Simulation summary

Crystal  Space group  Method  Remark  Result  experiment
rhombohedral ordered AlP0.6As0.4  R3m, #160  PET-MAD-S 1.6 (machine-learned potential)  -  elastic stiffness c44 39.00 GPa; ν_VRH 0.252; Vickers hardness predicted by an empirical model 6.678 GPa; aggregate compressional wave velocity VP 6.757 km s⁻¹; vt (polycrystal) 3.890 km s⁻¹; θD^el 462.8 K  -
tetragonal CsIn2ClBr2  I4/mmm, #139  PBEsol  -  elastic stiffness c44 0.14 GPa  -
tetragonal AlPO4 (aluminum phosphate)  I-4, #82  MACE-MPA-0 (machine-learned potential)  -  elastic stiffness c44 17.57 GPa; ν_VRH 0.116; aggregate compressional wave velocity VP 5.133 km s⁻¹; vt (polycrystal) 3.383 km s⁻¹; θD^el 434.1 K  AlPO4 (α-quartz type, P3121): Poisson's ratio 0.09 (298 K, Hill average from single-crystal constants, ultrasonic pulse), longitudinal speed of sound 5.29 km/s (298 K, Hill average from single-crystal constants, ultrasonic pulse), transverse speed of sound 3.55 km/s (298 K, Hill average from single-crystal constants, ultrasonic pulse), Debye temperature 492.5 K (298 K, from elastic constants, ultrasonic pulse)
tetragonal NbAuIn2  P4/mmm, #123  MACE-MPA-0 (machine-learned potential)  -  elastic stiffness c44 65.77 GPa; ν_VRH 0.336; aggregate compressional wave velocity VP 3.909 km s⁻¹; vt (polycrystal) 1.942 km s⁻¹; θD^el 240.6 K  -
rhombohedral Al7P4As2Sb  R3m, #160  PBEsol  -  elastic stiffness c44 34.58 GPa; ν_VRH 0.281; Vickers hardness predicted by an empirical model 5.842 GPa; aggregate compressional wave velocity VP 6.381 km s⁻¹; vt (polycrystal) 3.523 km s⁻¹; θD^el 415.6 K  -
tetragonal LiBa2NS  P4/mmm, #123  PET-OMat-S (machine-learned potential)  -  elastic stiffness c44 16.92 GPa; ν_VRH 0.246; aggregate compressional wave velocity VP 4.274 km s⁻¹; vt (polycrystal) 2.482 km s⁻¹; θD^el 281.6 K  -
rhombohedral ordered Mg0.2Cd0.4Zn0.4O  R3m, #160  SevenNet-0+D3(BJ) (machine-learned potential)  -  elastic stiffness c44 20.74 GPa; ν_VRH 0.391; aggregate compressional wave velocity VP 5.177 km s⁻¹; vt (polycrystal) 2.190 km s⁻¹; θD^el 307.4 K  -
hexagonal Sc3O  P63/mcm, #193  PBEsol  -  elastic stiffness c44 55.27 GPa; ν_VRH 0.235; aggregate compressional wave velocity VP 6.720 km s⁻¹; vt (polycrystal) 3.956 km s⁻¹; θD^el 500.8 K  -
ScMn2Si2  I4/mmm  r2SCAN  doubtful  elastic stiffness c44 91.38 GPa; ν_VRH 0.248  -
LiGa3As2Te2  P-4m2  PET-OMat-S (machine-learned potential)  -  elastic stiffness c44 17.32 GPa; ν_VRH 0.280; aggregate compressional wave velocity VP 3.716 km s⁻¹; vt (polycrystal) 2.055 km s⁻¹; θD^el 227.5 K  -
trigonal InGa5P6  P31m, #157  GFN1-xTB (tight binding)  -  elastic stiffness c44 30.48 GPa; ν_VRH 0.277; Vickers hardness predicted by an empirical model 5.662 GPa; aggregate compressional wave velocity VP 5.563 km s⁻¹; vt (polycrystal) 3.091 km s⁻¹; θD^el 361.0 K  -
cubic PdSn2  Fm-3m, #225  LDA  -  elastic stiffness c44 22.12 GPa; ν_VRH 0.390; aggregate compressional wave velocity VP 3.911 km s⁻¹; vt (polycrystal) 1.660 km s⁻¹; θD^el 200.0 K  PdSn2 (tetragonal, I41/acd): Debye temperature 172.2 K (calorimetric, low-temperature heat capacity)
rhombohedral ordered InSe0.75S0.25  R3m, #160  rVV10  -  elastic stiffness c44 10.04 GPa; ν_VRH 0.286  -
trigonal ordered In0.5Ga1.5NAs  P3m1, #156  PBEsol  -  elastic stiffness c44 28.02 GPa; ν_VRH 0.314; Vickers hardness predicted by an empirical model 5.624 GPa; aggregate compressional wave velocity VP 4.816 km s⁻¹; vt (polycrystal) 2.508 km s⁻¹; θD^el 321.3 K  -
tetragonal ordered TiIn0.2Al0.8  P4/mmm, #123  PET-MAD-S 1.6 (machine-learned potential)  -  elastic stiffness c44 98.50 GPa; ν_VRH 0.247; aggregate compressional wave velocity VP 6.550 km s⁻¹; vt (polycrystal) 3.795 km s⁻¹; θD^el 490.6 K  -
cubic ScRhZn4  F-43m, #216  BLYP  -  elastic stiffness c44 48.10 GPa; ν_VRH 0.253; aggregate compressional wave velocity VP 4.942 km s⁻¹; vt (polycrystal) 2.840 km s⁻¹; θD^el 379.2 K  -